DFT results

LDA predicts that KAlHf$_{2}$O$_{6}$ in #38 has a mean atomic volume of 17.0 A^3/atom. PBE+D3(BJ) predicts that tin tetrachloride (SnCl$_{4}$) in #13 has a mean atomic volume of 27.5 A^3/atom. PBE predicts that 2H-silicon carbide in #186 (uniaxial strain ε = +0.5% along [0001]) has a mean atomic volume of 10.5 A^3/atom. In the lab, unstrained SiC (P63mc) shows a volume of 10.34 Å³/atom (diffraction). PBEsol predicts that Cs$_{2}$CuNbSe$_{4}$ in #70 (uniaxial strain ε = +3% along [001]) has a mean atomic volume of 33.1 A^3/atom. Experiment gives unstrained Cs2CuNbSe4 (Fddd) a volume of 33.39 Å³/atom (293 K, diffraction).